Relaxed structures from a DFT study of Ru on Si's site in HfSiO4 (I41/amd)

They can include metastable forms and reference structures, such as a clean host or a free molecule. Learned potentials proposed many of the starting structures, and made any amorphous part.

A periodic cell (Hf16O64RuSi15, charge -1, atomic moments summing to 0.9 μB), relaxed in r2SCAN with forces of up to 0.11 eV/Å left:
96
Lattice="6.5812 -6.5812 5.9708 6.5812 6.5812 5.9708 -6.5812 -6.5812 5.9708" pbc="T T T"
O -1.212 -1.596 2.645
O 1.212 -1.595 2.645
Si 0 -1.624 3.727
Hf 3.289 1.644 3.793
O 3.285 -2.854 4.145
O 3.307 -0.429 4.155
O 0 -2.869 4.784
O 0 -0.459 4.86
Hf 0 -4.937 5.226
Si 3.293 -1.645 5.225
O -4.481 -4.937 5.593
O 4.48 -4.936 5.592
O -2.069 -4.937 5.665
O 2.068 -4.937 5.666
O 4.532 1.645 5.66
O 2.101 1.645 5.772
O 2.083 -1.653 6.304
O 4.508 -1.631 6.295
Si -3.313 -4.938 6.723
Si 3.313 -4.937 6.723
Hf 0.001 -1.66 6.697
Hf 6.581 -1.646 6.656
Hf 6.581 4.941 6.659
O 6.578 -6.205 6.814
O 6.579 -3.662 6.809
Si 3.344 1.645 6.773
O 0 -6.147 7.112
O 0 -3.727 7.113
O 6.582 0.431 7.143
O 6.582 2.862 7.145
O -3.339 -6.149 7.805
O 3.339 -6.149 7.805
O -3.341 -3.726 7.806
O 3.341 -3.725 7.805
O 3.356 0.419 7.835
O 3.357 2.869 7.836
Hf -3.303 -8.214 8.211
Hf 3.304 -8.214 8.209
Si 0.001 -4.937 8.201
Ru 6.584 -4.927 8.21
Hf 3.304 -1.66 8.21
Si 6.581 1.646 8.219
O -1.224 -8.161 8.584
O 1.225 -8.16 8.585
O -1.224 -1.711 8.586
O 1.225 -1.711 8.586
O 5.37 -1.694 8.614
O 7.793 -1.694 8.614
O -1.215 -4.937 9.276
O 1.217 -4.937 9.276
O 5.372 1.644 9.308
O 7.791 1.644 9.308
Si 0 -8.173 9.647
O 5.311 -4.947 9.609
O 7.854 -4.948 9.61
Si 0 -1.699 9.649
Si 6.582 -1.669 9.696
Hf 3.304 1.644 9.724
Hf 9.858 1.644 9.726
Hf 3.295 -4.937 9.761
O 3.297 -9.436 10.116
O 3.275 -7.01 10.126
O 3.277 -2.864 10.125
O 9.886 -2.865 10.125
O 3.296 -0.438 10.116
O 9.866 -0.438 10.116
O 0 -9.416 10.647
O 0.001 -0.456 10.65
O 0 -6.985 10.761
O 0 -2.887 10.762
O 6.582 -2.838 10.825
O 6.581 -0.425 10.755
Hf -0.001 -11.518 11.112
Si 3.289 -8.226 11.196
Hf 0 -4.935 11.195
Si 3.289 -1.649 11.196
Si 9.874 -1.649 11.195
Hf 6.582 -4.939 11.279
O 2.05 -4.936 11.63
O 4.48 -4.936 11.742
O 2.073 -8.213 12.266
O 4.498 -8.234 12.276
O 2.073 -1.661 12.267
O 11.09 -1.662 12.266
O 4.499 -1.642 12.275
O 8.664 -1.641 12.275
Si 3.237 -4.937 12.743
Hf 6.582 -1.633 12.666
O 6.581 -6.175 13.137
O 6.582 -3.699 13.136
O 3.224 -6.162 13.806
O 3.225 -3.713 13.807
Hf 3.278 -8.241 14.183
Si 6.582 -4.936 14.181
O 5.343 -4.937 15.225
O 7.819 -4.937 15.226

A periodic cell (Hf16O64RuSi15, charge -1, atomic moments summing to 2.8 μB), relaxed in r2SCAN:
96
Lattice="6.5812 -6.5812 5.9708 6.5812 6.5812 5.9708 -6.5812 -6.5812 5.9708" pbc="T T T"
O -1.189 -1.588 2.616
O 1.237 -1.629 2.681
Si -0.003 -1.626 3.731
Hf 3.279 1.619 3.784
O 3.353 -0.452 4.136
O 3.31 -2.882 4.171
O -0.01 -2.869 4.789
O -0.115 -0.462 4.863
Hf 0 -4.937 5.225
Si 3.289 -1.648 5.225
O 4.475 -5.052 5.588
O -4.475 -4.821 5.588
O -2.068 -4.927 5.66
O 2.067 -4.946 5.661
O 4.524 1.639 5.657
O 2.093 1.682 5.747
O 2.055 -1.627 6.278
O 4.484 -1.584 6.314
Si -3.31 -4.934 6.719
Si 3.31 -4.94 6.72
Hf -0.022 -1.658 6.702
Hf 6.554 -1.658 6.666
Hf 6.607 4.948 6.666
O 6.934 -6.212 6.838
O 6.226 -3.661 6.838
Si 3.331 1.658 6.763
O 0.003 -6.148 7.119
O -0.003 -3.726 7.119
O 6.573 0.428 7.138
O 6.591 2.862 7.139
O -3.307 -6.173 7.768
O 3.349 -6.126 7.834
O -3.349 -3.749 7.834
O 3.307 -3.7 7.768
O 3.321 0.438 7.833
O 3.357 2.884 7.824
Hf -3.285 -8.232 8.211
Hf 3.317 -8.201 8.209
Si 0.001 -4.937 8.206
Ru 6.583 -4.935 8.21
Hf 3.286 -1.641 8.21
Si 6.581 1.645 8.214
O -1.206 -8.197 8.586
O 1.24 -8.161 8.597
O -1.24 -1.712 8.596
O 1.206 -1.677 8.587
O 7.77 -1.704 8.586
O 5.345 -1.662 8.652
O -1.217 -4.946 9.281
O 1.217 -4.928 9.282
O 5.37 1.648 9.302
O 7.792 1.641 9.302
O 7.857 -5.292 9.582
O 5.306 -4.584 9.583
Si 0.014 -8.187 9.658
Si -0.014 -1.687 9.658
Si 6.585 -1.666 9.701
Hf 9.861 1.622 9.721
Hf 3.302 1.666 9.718
Hf 3.304 -4.91 9.753
O 3.321 -9.411 10.094
O 3.305 -6.991 10.136
O 9.858 -2.883 10.136
O 3.23 -2.84 10.107
O 9.842 -0.462 10.095
O 3.271 -0.41 10.143
O 0.038 -9.425 10.673
O -0.038 -0.449 10.674
O -0.006 -6.994 10.765
O 0.006 -2.88 10.764
O 6.697 -2.83 10.832
O 6.591 -0.423 10.76
Hf -0.001 -11.518 11.131
Si 3.283 -8.22 11.196
Hf -0.001 -4.936 11.195
Si 9.88 -1.654 11.195
Si 3.292 -1.645 11.196
Hf 6.582 -4.937 11.26
O 2.057 -4.931 11.626
O 4.488 -4.974 11.718
O 4.527 -1.666 12.249
O 4.474 -8.257 12.297
O 2.054 -8.242 12.256
O 2.097 -1.708 12.285
O 8.688 -1.616 12.296
O 11.109 -1.633 12.255
Si 3.25 -4.95 12.734
Hf 6.605 -1.635 12.672
O 6.578 -6.168 13.127
O 6.585 -3.705 13.128
O 3.224 -6.177 13.795
O 3.26 -3.731 13.805
Hf 3.265 -8.254 14.183
Si 6.581 -4.937 14.181
O 5.349 -4.941 15.234
O 7.813 -4.933 15.235

A periodic cell (Hf16O64RuSi15, charge +1, atomic moments summing to 0.9 μB), relaxed in r2SCAN with forces of up to 0.40 eV/Å left:
96
Lattice="6.5812 -6.5812 5.9708 6.5812 6.5812 5.9708 -6.5812 -6.5812 5.9708" pbc="T T T"
O -1.204 -1.609 2.635
O 1.212 -1.62 2.647
Si -0.002 -1.636 3.732
Hf 3.383 1.638 3.758
O 3.294 -2.865 4.146
O 3.31 -0.429 4.148
O -0.002 -2.861 4.8
O -0.023 -0.42 4.817
Hf -0.001 -4.94 5.219
Si 3.293 -1.648 5.223
O 4.514 -4.964 5.627
O -4.515 -4.917 5.629
O -2.076 -4.938 5.645
O 2.076 -4.944 5.644
O 4.527 1.642 5.65
O 2.09 1.643 5.68
O 2.074 -1.644 6.298
O 4.511 -1.635 6.3
Si -3.3 -4.939 6.715
Si 3.3 -4.942 6.714
Hf -0.004 -1.664 6.706
Hf 6.581 -1.566 6.686
Si 3.312 1.642 6.739
Hf 6.586 4.852 6.686
O 6.669 -6.216 6.947
O 6.492 -3.661 6.947
O 0.001 -6.154 7.114
O -0.001 -3.726 7.114
O 6.58 0.439 7.137
O 6.582 2.845 7.139
O -3.311 -6.154 7.797
O 3.325 -6.146 7.809
O -3.325 -3.735 7.811
O 3.312 -3.729 7.799
O 3.315 0.425 7.811
O 3.319 2.861 7.809
Hf -3.29 -8.233 8.208
Hf 3.294 -8.227 8.212
Si 0 -4.94 8.185
Ru 6.582 -4.938 8.222
Hf 3.29 -1.65 8.208
Si 6.582 1.641 8.228
O -1.216 -8.205 8.604
O 1.221 -8.201 8.606
O -1.221 -1.678 8.608
O 1.216 -1.674 8.604
O 5.369 -1.677 8.617
O 7.787 -1.689 8.606
O -1.199 -4.941 9.28
O 1.199 -4.94 9.279
O 5.367 1.642 9.299
O 7.796 1.639 9.3
O 7.878 -5.037 9.462
O 5.285 -4.852 9.463
Si 0.002 -8.209 9.676
Hf 3.198 -4.938 9.732
Si -0.001 -1.672 9.678
Si 6.583 -1.662 9.701
Hf 3.304 1.646 9.713
Hf 9.859 1.639 9.709
O 3.297 -9.439 10.11
O 3.283 -7.003 10.123
O 3.273 -2.87 10.117
O 9.88 -2.875 10.12
O 3.288 -0.433 10.117
O 9.868 -0.443 10.109
O 0.002 -9.431 10.735
O -0.001 -0.449 10.735
O -0.001 -6.995 10.765
O 0 -2.886 10.767
O 6.606 -2.88 10.784
O 6.584 -0.44 10.772
Hf 0.001 -11.522 11.088
Si 3.288 -8.228 11.193
Hf 0.003 -4.94 11.197
Si 3.289 -1.651 11.193
Si 9.876 -1.653 11.194
Hf 6.58 -4.94 11.31
O 2.055 -4.939 11.622
O 4.493 -4.941 11.653
O 2.064 -8.226 12.264
O 4.501 -8.235 12.276
O 2.072 -1.665 12.27
O 4.508 -1.655 12.268
O 11.097 -1.656 12.267
O 8.665 -1.647 12.277
Si 3.27 -4.941 12.711
Hf 6.584 -1.637 12.678
O 6.581 -6.163 13.116
O 6.584 -3.717 13.116
O 3.262 -6.162 13.78
O 3.266 -3.723 13.783
Hf 3.287 -8.234 14.174
Si 6.582 -4.94 14.18
O 5.36 -4.942 15.243
O 7.804 -4.939 15.243

A periodic cell (Hf16O64RuSi15, charge +1, atomic moments summing to 2.8 μB), relaxed in r2SCAN with forces of up to 0.41 eV/Å left:
96
Lattice="6.5812 -6.5812 5.9708 6.5812 6.5812 5.9708 -6.5812 -6.5812 5.9708" pbc="T T T"
O -1.206 -1.599 2.638
O 1.206 -1.598 2.638
Si 0 -1.628 3.733
Hf 3.367 1.644 3.77
O 3.289 -2.855 4.144
O 3.299 -0.42 4.154
O 0 -2.858 4.798
O 0 -0.422 4.829
Hf -0.001 -4.936 5.224
Si 3.294 -1.643 5.225
O -4.515 -4.937 5.622
O 4.514 -4.937 5.62
O -2.079 -4.937 5.653
O 2.079 -4.937 5.652
O 2.093 1.645 5.708
O 4.529 1.645 5.651
O 2.081 -1.649 6.307
O 4.517 -1.638 6.297
Si -3.309 -4.937 6.718
Si 3.309 -4.937 6.717
Hf 0 -1.662 6.706
Hf 6.583 -1.568 6.678
Hf 6.583 4.858 6.679
Si 3.323 1.644 6.75
O 6.579 -6.188 6.898
O 6.581 -3.684 6.898
O 0.001 -6.149 7.114
O 0.001 -3.724 7.115
O 6.581 0.44 7.141
O 6.581 2.85 7.142
O -3.337 -6.144 7.811
O 3.337 -6.143 7.811
O -3.338 -3.731 7.812
O 3.338 -3.732 7.812
O 3.332 0.424 7.818
O 3.332 2.865 7.819
Hf -3.293 -8.226 8.21
Hf 3.293 -8.226 8.213
Si 0 -4.937 8.189
Ru 6.583 -4.936 8.21
Hf 3.292 -1.649 8.211
Si 6.582 1.645 8.231
O -1.221 -8.186 8.602
O 1.221 -8.186 8.602
O -1.221 -1.688 8.602
O 1.221 -1.687 8.602
O 5.375 -1.693 8.609
O 7.788 -1.693 8.61
O -1.205 -4.937 9.28
O 1.205 -4.937 9.279
O 5.369 1.644 9.305
O 7.794 1.644 9.306
O 5.33 -4.94 9.522
O 7.833 -4.938 9.523
Si 0 -8.195 9.669
Hf 3.214 -4.937 9.744
Si 0 -1.678 9.67
Si 6.581 -1.665 9.703
Hf 3.307 1.645 9.716
Hf 9.855 1.645 9.712
O 3.293 -9.437 10.115
O 3.283 -7.001 10.124
O 3.283 -2.872 10.123
O 9.88 -2.871 10.123
O 3.294 -0.436 10.114
O 9.87 -0.437 10.114
O -0.001 -9.425 10.712
O 0 -0.449 10.713
O -0.001 -6.989 10.768
O -0.001 -2.885 10.768
O 6.581 -2.871 10.799
O 6.582 -0.435 10.769
Hf 0.001 -11.518 11.061
Si 3.288 -8.224 11.195
Hf 0.002 -4.937 11.197
Si 3.288 -1.649 11.195
Si 9.875 -1.649 11.196
Hf 6.581 -4.938 11.331
O 2.052 -4.936 11.623
O 4.489 -4.936 11.68
O 2.065 -8.22 12.266
O 4.501 -8.23 12.276
O 2.065 -1.654 12.267
O 11.098 -1.654 12.268
O 4.5 -1.644 12.277
O 8.663 -1.644 12.277
Si 3.259 -4.937 12.722
Hf 6.581 -1.63 12.677
O 6.582 -6.164 13.127
O 6.582 -3.709 13.127
O 3.249 -6.158 13.789
O 3.25 -3.716 13.789
Hf 3.288 -8.229 14.178
Si 6.581 -4.937 14.182
O 5.354 -4.937 15.236
O 7.809 -4.937 15.236

A periodic cell (Hf16O64RuSi15, charge +3, atomic moments summing to 0.9 μB), relaxed in r2SCAN with forces of up to 0.14 eV/Å left:
96
Lattice="6.5812 -6.5812 5.9708 6.5812 6.5812 5.9708 -6.5812 -6.5812 5.9708" pbc="T T T"
O 0.397 0.349 1.145
O 1.211 -1.692 2.648
O -1.209 -1.581 2.623
Si -0.006 -1.635 3.727
Hf 3.317 1.643 3.727
O 3.334 -2.885 4.126
O 3.264 -0.433 4.137
O -0.01 -2.855 4.804
O -0.006 -0.392 4.788
Hf 0.009 -4.936 5.233
Si 3.281 -1.664 5.21
O -4.476 -4.94 5.578
O 2.339 -4.928 5.564
O 2.039 1.644 5.643
O 4.471 1.646 5.609
O -2.045 -4.934 5.652
O 4.965 -4.905 6.323
O 2.063 -1.65 6.293
O 4.502 -1.67 6.296
Si -3.281 -4.938 6.701
Hf -0.007 -1.665 6.71
Hf 6.563 -1.49 6.684
Si 3.268 1.646 6.71
Hf 6.568 4.819 6.701
Si 3.378 -4.928 6.803
O 0.026 -6.146 7.101
O 0.03 -3.732 7.1
O 7.027 -3.553 7.135
O 6.531 0.468 7.124
O 6.531 2.847 7.123
O 3.17 -6.157 7.84
O -3.344 -6.141 7.796
O -3.362 -3.729 7.791
O 3.3 0.43 7.785
O 3.296 2.861 7.786
O 3.197 -3.718 7.865
Ru 6.436 -4.87 8.062
Hf -3.296 -8.221 8.198
Hf 3.266 -8.229 8.208
Si -0.046 -4.939 8.178
Hf 3.265 -1.642 8.211
Si 6.541 1.66 8.221
O -1.228 -8.211 8.613
O 1.196 -8.248 8.618
O -1.227 -1.673 8.608
O 5.376 -1.731 8.586
O 1.197 -1.633 8.618
O 7.793 -1.599 8.625
O 5.175 -5.141 9.203
O -1.27 -4.932 9.245
O 1.11 -4.935 9.315
O 7.7 -4.91 9.346
O 5.358 1.65 9.313
O 7.765 1.65 9.283
Hf 9.788 1.65 9.58
Si -0.019 -8.234 9.695
Hf 3.081 -4.931 9.728
Si -0.019 -1.651 9.691
Si 6.569 -1.66 9.7
Hf 3.319 1.647 9.672
O 3.288 -9.444 10.103
O 3.257 -7.003 10.122
O 3.268 -2.868 10.128
O 9.85 -2.855 10.105
O 3.297 -0.428 10.099
O 9.913 -0.402 10.097
O 6.536 -2.917 10.743
O -0.016 -9.454 10.787
O -0.032 -7 10.767
O -0.03 -2.87 10.774
O -0.021 -0.43 10.779
O 6.569 -0.439 10.773
Hf 0.113 -11.537 11.039
Si 3.279 -8.228 11.187
Hf -0.068 -4.927 11.173
Si 3.282 -1.639 11.191
Si 9.861 -1.626 11.181
Hf 6.559 -4.945 11.323
O 2.003 -4.933 11.612
O 4.465 -4.931 11.554
O 2.053 -8.202 12.261
O 4.495 -8.241 12.27
O 2.052 -1.653 12.26
O 8.636 -1.652 12.254
O 4.495 -1.627 12.276
O 11.08 -1.61 12.269
Si 3.259 -4.934 12.643
Hf 6.567 -1.634 12.685
O 6.504 -6.153 13.116
O 6.508 -3.727 13.114
O 3.266 -6.146 13.728
O 3.266 -3.724 13.729
Hf 3.293 -8.226 14.169
Si 6.516 -4.939 14.189
O 7.782 -4.943 15.205
O 5.338 -4.941 15.333

A periodic cell (Hf16O64RuSi15, charge +3, atomic moments summing to 0.9 μB), relaxed in r2SCAN with forces of up to 0.34 eV/Å left:
96
Lattice="6.5812 -6.5812 5.9708 6.5812 6.5812 5.9708 -6.5812 -6.5812 5.9708" pbc="T T T"
O 0.333 0.272 1.178
O -1.192 -1.597 2.631
O 1.23 -1.699 2.656
Si 0.011 -1.645 3.733
Hf 3.369 1.645 3.737
O 3.354 -2.891 4.149
O 3.283 -0.435 4.14
O 0.003 -2.856 4.815
O 0.009 -0.391 4.781
Hf 0.023 -4.935 5.24
Si 3.303 -1.661 5.22
O -4.504 -4.93 5.611
O 2.267 -4.934 5.588
O 2.061 1.647 5.631
O 4.498 1.644 5.62
O -2.052 -4.938 5.653
O 4.893 -4.959 6.139
O 2.081 -1.651 6.296
O 4.524 -1.654 6.302
Si -3.283 -4.934 6.705
Hf 0.009 -1.662 6.715
Hf 6.585 -1.481 6.691
Si 3.282 1.645 6.71
Hf 6.582 4.772 6.693
Si 3.375 -4.942 6.775
O 0.038 -6.146 7.109
O 0.033 -3.726 7.109
O 6.858 -3.565 7.143
O 6.557 0.463 7.129
O 6.555 2.828 7.129
O 3.245 -6.151 7.85
O -3.35 -6.14 7.802
O -3.34 -3.73 7.803
O 3.272 -3.725 7.843
O 3.306 0.43 7.788
O 3.31 2.86 7.787
Ru 6.493 -4.942 8.095
Hf -3.276 -8.23 8.205
Hf 3.285 -8.233 8.214
Si -0.012 -4.936 8.182
Hf 3.287 -1.64 8.213
Si 6.56 1.646 8.235
O -1.213 -8.202 8.616
O 1.215 -8.235 8.616
O -1.212 -1.662 8.617
O 5.386 -1.681 8.603
O 1.218 -1.643 8.619
O 7.81 -1.601 8.627
O 5.271 -4.962 9.348
O -1.229 -4.94 9.257
O 1.154 -4.929 9.306
O 7.754 -4.921 9.349
O 5.368 1.645 9.315
O 7.785 1.646 9.293
Hf 9.81 1.646 9.614
Si 0.002 -8.224 9.693
Hf 3.124 -4.937 9.736
Si 0.003 -1.647 9.694
Si 6.59 -1.645 9.704
Hf 3.324 1.646 9.682
O 3.301 -9.446 10.108
O 3.283 -7.005 10.129
O 3.287 -2.868 10.126
O 9.871 -2.854 10.109
O 3.295 -0.424 10.109
O 9.93 -0.4 10.119
O 0.002 -9.44 10.78
O -0.004 -6.994 10.768
O -0.014 -2.877 10.768
O 6.58 -2.9 10.752
O 0.006 -0.431 10.783
O 6.587 -0.433 10.786
Hf 0.084 -11.514 11.006
Si 3.296 -8.233 11.194
Hf -0.032 -4.937 11.18
Si 3.295 -1.641 11.192
Si 9.882 -1.63 11.191
Hf 6.557 -4.936 11.323
O 2.025 -4.935 11.617
O 4.472 -4.936 11.594
O 2.067 -8.222 12.266
O 4.511 -8.237 12.276
O 2.067 -1.66 12.265
O 4.508 -1.632 12.276
O 8.66 -1.645 12.265
O 11.102 -1.63 12.275
Si 3.26 -4.937 12.672
Hf 6.588 -1.631 12.683
O 6.535 -6.155 13.11
O 6.53 -3.717 13.11
O 3.264 -6.152 13.751
O 3.266 -3.722 13.752
Hf 3.303 -8.225 14.175
Si 6.541 -4.936 14.174
O 7.798 -4.935 15.201
O 5.348 -4.939 15.296

A periodic cell (Hf16O64RuSi15, charge -2, atomic moments summing to 1.8 μB), relaxed in r2SCAN with forces of up to 0.11 eV/Å left:
96
Lattice="6.5812 -6.5812 5.9708 6.5812 6.5812 5.9708 -6.5812 -6.5812 5.9708" pbc="T T T"
O 1.188 -1.611 2.632
O -1.247 -1.635 2.7
Si -0.002 -1.634 3.738
Hf 3.249 1.659 3.812
O 3.256 -2.842 4.14
O 3.272 -0.427 4.177
O 0.001 -2.879 4.798
O 0.11 -0.479 4.875
Hf -0.006 -4.947 5.241
Si 3.291 -1.65 5.238
O -4.474 -5.062 5.601
O 4.463 -4.83 5.603
O -2.074 -4.958 5.678
O 2.061 -4.938 5.679
O 4.523 1.64 5.678
O 2.091 1.584 5.804
O 2.098 -1.686 6.335
O 4.514 -1.667 6.299
Si -3.32 -4.951 6.739
Si 3.307 -4.944 6.739
Hf 0.015 -1.665 6.711
Hf 6.599 -1.694 6.664
Hf 6.55 4.963 6.664
O 6.252 -6.252 6.805
O 6.899 -3.64 6.806
Si 3.338 1.618 6.792
O -0.006 -6.157 7.128
O -0.004 -3.737 7.127
O 6.584 0.417 7.154
O 6.564 2.853 7.156
O 3.304 -6.189 7.777
O -3.346 -6.14 7.845
O 3.332 -3.754 7.844
O -3.317 -3.706 7.776
O 3.369 0.391 7.851
O 3.331 2.841 7.861
Hf -3.325 -8.207 8.223
Hf 3.284 -8.238 8.221
Si -0.005 -4.947 8.221
Ru 6.578 -4.948 8.224
Hf 3.315 -1.688 8.224
Si 6.575 1.634 8.226
O -1.248 -8.153 8.596
O 1.201 -8.195 8.587
O -1.213 -1.701 8.587
O 1.237 -1.741 8.597
O 5.382 -1.706 8.603
O 7.816 -1.673 8.67
O 1.212 -4.956 9.293
O -1.224 -4.937 9.29
O 5.367 1.631 9.322
O 7.784 1.638 9.32
O 5.27 -5.268 9.641
O 7.882 -4.624 9.643
Si -0.021 -8.183 9.655
Si 0.009 -1.711 9.655
Si 6.571 -1.679 9.708
Hf 3.292 1.612 9.738
Hf 9.86 1.655 9.741
Hf 3.323 -4.972 9.78
O 3.21 -7.05 10.116
O 9.939 -2.845 10.117
O 3.312 -0.471 10.111
O 3.264 -9.474 10.161
O 3.297 -2.887 10.15
O 9.89 -0.419 10.163
O -0.055 -9.429 10.646
O 0.044 -0.464 10.645
O 0.001 -6.997 10.768
O -0.013 -2.895 10.769
O 6.459 -2.835 10.845
O 6.564 -0.433 10.77
Hf -0.007 -11.528 11.177
Si 3.284 -8.237 11.21
Hf -0.007 -4.946 11.208
Hf 6.576 -4.947 11.242
Si 3.278 -1.663 11.209
Si 9.867 -1.658 11.209
O 2.044 -4.95 11.652
O 4.475 -4.912 11.771
O 2.096 -8.164 12.301
O 4.521 -8.212 12.257
O 8.628 -1.68 12.255
O 11.055 -1.731 12.301
O 2.055 -1.644 12.27
O 4.471 -1.627 12.306
Hf 6.554 -1.648 12.678
Si 3.23 -4.933 12.763
O 6.578 -6.185 13.146
O 6.569 -3.711 13.144
O 3.234 -6.153 13.835
O 3.207 -3.705 13.82
Hf 3.285 -8.238 14.197
Si 6.575 -4.947 14.194
O 5.34 -4.946 15.244
O 7.812 -4.947 15.243

A periodic cell (Hf16O64RuSi15, charge -4), relaxed in r2SCAN with forces of up to 0.25 eV/Å left:
96
Lattice="6.5812 -6.5812 5.9708 6.5812 6.5812 5.9708 -6.5812 -6.5812 5.9708" pbc="T T T"
O -1.222 -1.632 2.644
O 1.213 -1.639 2.658
Si -0.009 -1.64 3.72
Hf 3.309 1.619 3.836
O 3.297 -0.464 4.136
O 3.323 -2.886 4.189
O -0.014 -2.863 4.784
O -0.026 -0.463 4.83
Hf -0.125 -4.945 5.174
Si 3.277 -1.649 5.233
O 4.359 -5.27 5.506
O -4.486 -5.085 5.496
O -2.033 -4.931 5.483
O 2.021 -4.915 5.652
O 4.539 1.611 5.687
O 2.097 1.627 5.773
O 2.042 -1.651 6.284
O 4.456 -1.476 6.309
O 5.656 -3.634 6.64
Si 3.275 -4.968 6.692
Hf 6.539 -1.848 6.663
Hf -0.016 -1.652 6.705
Hf 6.562 5.06 6.7
Si 3.333 1.64 6.791
O 6.543 -6.136 7.035
O -0.029 -6.161 7.1
Si -4.155 -4.797 7.067
O -0.035 -3.707 7.141
O 6.646 0.383 7.114
O 6.61 2.869 7.093
O 3.295 -6.157 7.809
O -3.469 -6.125 7.835
O -3.155 -3.695 7.808
O 3.247 -3.72 7.755
O 3.317 0.419 7.845
O 3.353 2.9 7.804
Ru 6.995 -4.323 7.952
Si 6.613 1.631 8.142
Hf -3.309 -8.164 8.204
Hf 3.294 -8.221 8.209
Si -0.014 -4.947 8.19
Hf 3.279 -1.646 8.201
O -1.218 -8.216 8.615
O 1.223 -8.152 8.56
O 7.733 -2.033 8.61
O 1.201 -1.663 8.604
O 5.327 -1.661 8.627
O -1.239 -1.649 8.609
O 5.381 1.633 9.182
O -1.208 -4.995 9.292
O 1.209 -4.951 9.26
O 7.797 1.659 9.256
O 5.33 -4.865 9.462
O 7.92 -4.997 9.572
Si 0.033 -8.2 9.66
Hf 3.404 -4.931 9.705
Si -0.016 -1.678 9.68
Si 6.536 -1.723 9.693
Hf 9.827 1.613 9.711
Hf 3.347 1.627 9.797
O 9.72 -0.509 10.041
O 3.264 -9.413 10.108
O 3.286 -7.008 10.127
O 3.267 -2.871 10.133
O 3.296 -0.479 10.082
O 9.93 -2.894 10.16
O 0.18 -9.441 10.663
O 0.004 -7.014 10.748
O -0.019 -2.895 10.736
O -0.037 -0.461 10.73
O 6.627 -0.456 10.699
O 6.52 -2.849 10.852
Hf 6.565 -4.957 11.142
Hf -0.074 -11.521 11.247
Si 3.283 -8.22 11.202
Hf 0.032 -4.961 11.179
Si 9.853 -1.655 11.188
Si 3.274 -1.644 11.194
O 2.071 -4.933 11.609
O 4.497 -4.95 11.712
O 2.094 -8.222 12.302
O 4.507 -8.206 12.266
O 8.644 -1.657 12.264
O 2.057 -1.631 12.263
O 4.485 -1.616 12.28
O 11.07 -1.609 12.257
Si 3.253 -4.925 12.72
Hf 6.572 -1.65 12.672
O 6.554 -6.173 13.114
O 6.578 -3.696 13.131
O 3.229 -6.157 13.781
O 3.237 -3.688 13.773
Hf 3.293 -8.274 14.174
Si 6.582 -4.938 14.182
O 7.813 -4.959 15.212
O 5.321 -4.918 15.215

A periodic cell (Hf16O64RuSi15, charge -4, atomic moments summing to 1.9 μB), relaxed in r2SCAN with forces of up to 0.21 eV/Å left:
96
Lattice="6.5812 -6.5812 5.9708 6.5812 6.5812 5.9708 -6.5812 -6.5812 5.9708" pbc="T T T"
O -1.229 -1.669 2.654
O 1.216 -1.66 2.652
Si -0.006 -1.642 3.713
Hf 3.303 1.632 3.834
O 3.3 -0.452 4.137
O 3.324 -2.877 4.186
O 0.001 -2.86 4.787
O -0.014 -0.458 4.821
Hf -0.129 -4.941 5.182
Si 3.29 -1.64 5.231
O 4.374 -5.198 5.53
O -4.491 -5.072 5.501
O -2.032 -4.912 5.481
O 2.019 -4.926 5.65
O 4.534 1.622 5.681
O 2.095 1.624 5.777
O 2.058 -1.649 6.285
O 4.475 -1.474 6.304
Si 3.261 -4.967 6.698
O 5.7 -3.6 6.707
Hf 6.569 -1.782 6.679
Hf -0.008 -1.657 6.692
Hf 6.564 4.968 6.655
Si 3.332 1.636 6.792
O 6.485 -6.285 6.965
O -0.033 -6.165 7.119
Si -4.24 -4.801 7.088
O -0.03 -3.713 7.135
O 6.615 0.384 7.086
O 6.618 2.835 7.087
O 3.288 -6.163 7.804
O -3.5 -6.116 7.84
O -3.253 -3.689 7.826
O 3.244 -3.726 7.762
O 3.325 0.411 7.842
O 3.346 2.891 7.809
Ru 6.861 -4.484 7.998
Si 6.615 1.608 8.147
Hf -3.315 -8.16 8.204
Hf 3.302 -8.23 8.208
Si -0.021 -4.945 8.191
Hf 3.301 -1.65 8.199
O -1.219 -8.224 8.619
O 1.223 -8.173 8.561
O -1.226 -1.681 8.584
O 1.219 -1.687 8.587
O 5.361 -1.669 8.628
O 7.808 -1.62 8.635
O 5.384 1.62 9.18
O -1.22 -4.981 9.287
O 1.2 -4.954 9.265
O 7.803 1.628 9.252
O 5.305 -4.901 9.477
O 7.909 -4.988 9.582
Si 0.033 -8.222 9.662
Hf 3.378 -4.938 9.713
Si -0.005 -1.691 9.651
Si 6.581 -1.662 9.692
Hf 9.837 1.624 9.713
Hf 3.351 1.627 9.802
O 3.259 -9.42 10.104
O 3.281 -7.012 10.126
O 3.281 -2.874 10.127
O 9.897 -2.879 10.149
O 3.307 -0.481 10.082
O 9.826 -0.475 10.072
O 0.172 -9.448 10.684
O 0.009 -7.022 10.743
O -0.013 -2.904 10.724
O -0.032 -0.468 10.677
O 6.588 -2.839 10.81
O 6.567 -0.442 10.763
Si 3.287 -8.23 11.195
Hf 0.024 -4.971 11.174
Hf 6.564 -4.948 11.163
Si 3.288 -1.65 11.191
Si 9.862 -1.647 11.189
Hf -0.069 -11.542 11.257
O 2.069 -4.94 11.611
O 4.495 -4.927 11.712
O 2.091 -8.231 12.287
O 4.509 -8.212 12.257
O 11.069 -1.661 12.262
O 2.067 -1.647 12.251
O 4.491 -1.628 12.284
O 8.646 -1.632 12.258
Si 3.253 -4.915 12.723
Hf 6.576 -1.644 12.668
O 6.553 -6.174 13.114
O 6.576 -3.704 13.114
O 3.253 -6.147 13.778
O 3.227 -3.683 13.778
Hf 3.286 -8.248 14.179
Si 6.582 -4.938 14.183
O 7.813 -4.956 15.214
O 5.322 -4.906 15.215
